DFT results

- CuP2BiSe6 in R-3, sheet, 1 layer: rev-vdW-DF2 calculated E_gap 1.2 eV [measured: bulk CuP2BiSe6 (P-31c): band gap = 1.2 eV (powder, 295 K, diffuse reflectance)]
- TlScGeCl6 in P312, no. 149, (11-20) surface plane, t_film = 13.4 Å: LDA ionization potential (IP) 6.8 eV
- Pt5Sn2 in P4/mmm: r2SCAN ΔE_f -0.4 eV atom⁻¹
- Mn-Al-Zn compound Mn4AlZn3 in I4/mmm, no. 139: SOGGA (remark: doubtful: it includes the strain energy of another functional's geometry) ΔH_mix relative to MnAl (P4/mmm) and MnZn (P4/mmm) -16.99 meV per atom
- K2NiF4-type Ca2SiO4 in I4/mmm, no. 139, Sc_{Ca}, 1 in every 18 substituted: r2SCAN a 3.560 Å, cell parameter along the c axis 11.63 Å, mean dopant–neighbour distance over the 9 closest atoms 2.467 Å, atomic volume change ΔΩ/Ω_0 -0.458 %
- AuCa2O2Br in R-3m, no. 166: GW (G0W0@PBE) calculated E_gap 4.2 eV
- ordered In0.75Ga0.25As in P3m1, no. 156, Sn_{Ga}, 1 in every 4 substituted: HSE06 (remark: doubtful) total spin moment m_s of the cell 0.000 μB, largest single-site spin moment (m_max) 0.000 μB
- KHBr2 in P6_3/mmc, no. 194: MACE-MPA-0+D3(BJ) (machine-learned potential) ΔE_f -1.2 eV atom⁻¹
- Mo3Ir in Pm-3n, Rh substituting for Ir, 1 in 8: LDA electronic DOS in a window of about ±0.4 eV centered on the Fermi energy 1.109 states/eV per atom
- CsCdVCl6 in P312, neutral H interstitial, 27-atom cell: r2SCAN+D3(BJ) calculated widest band gap in the vicinity of the Fermi level 1.605 eV, calculated energy gap between occupied and unoccupied states 0.021 eV
- Sr-Al compound SrAl in Cmcm, no. 63: PBEsol electronic DOS in a window of about ±0.4 eV centered on the Fermi energy 0.747 states/eV per atom
- RbZnP in P63/mmc: r2SCAN cell volume per atom 26 Å³/atom
- Co-Au-Cu-Sn compound CoAuCu4Sn6 in C2/m, no. 12, (1 0 0) surface plane, t_film = 12.5 Å: PBEsol vacuum work function 4.5 eV
- KAgRuCl6 in P312, neutral Ag interstitial, 27-atom cell: HSE06 (remark: doubtful: the cells may be in different spin or electronic states, so their differences needn't come from the stated change) calculated widest band gap in the vicinity of the Fermi level 1.069 eV
- Co2B (cobalt boride) in I4/mcm, no. 140, P_{B}, doped with 12.5% phosphorus: r2SCAN+rVV10 electronic DOS in a window of about ±0.4 eV centered on the Fermi energy 0.699 states/eV per atom, spin polarization near the Fermi level -64.70 %, total spin moment m_s of the cell 20.56 μB, largest single-site spin moment (m_max) 1.469 μB
- Sr2PtH6 in Cmce, (110) surface, 10.2 Å film: PET-MAD-S 1.6 (machine-learned potential) surface energy 0.7 J/m2
- RhSi2 (rhodium silicide) in C2/m, no. 12, Au_{Rh} (site 2 of 2), 1 in every 12 substituted: PBEsol a 5.607 Å, b-axis length 11.07 Å, cell parameter along the c axis 5.610 Å, mean dopant–neighbour distance over the 9 closest atoms 2.609 Å, atomic volume change ΔΩ/Ω_0 1.272 %
- delta′-Ti2N, Na_{Ti}, 1 in every 20 substituted: PBEsol substitution energy 3.7 eV
- Nb-Rh-Pt-Zn compound NbRhPtZn in I-4m2, no. 119, neutral H_{i}, 32-atom supercell, referenced to the pure elements: r2SCAN E_form 0.6 eV
- Pt2CaGeSi in P4/nmm, no. 129: r2SCAN+SOC calculated E_gap 0.0 eV
- CaTiN2 (calcium titanium nitride) in Pmmn, no. 59, P_{N} (6-fold site), 1 in every 16 substituted: r2SCAN+D3(BJ) substitution energy 1.4 eV
- SnO2 (tin oxide) in C2/m, no. 12: evGW0@r2SCAN calculated E_gap 3.4 eV [measured: SnO2 (tetragonal): band gap = 3.6 eV (bulk value)]
- Sc-Ni compound ScNi in Pm-3m, no. 221, (1 1 0) surface plane, t_film = 17.7 Å: HSE06 vacuum work function 3.6 eV
- Sr-Ca-La-Ir compound Sr2CaLaIr in P4/mmm, no. 123, neutral v_{Ir}, supercell of 30 atoms: PBEsol electronic DOS in a window of about ±0.4 eV centered on the Fermi energy 0.926 states/eV per atom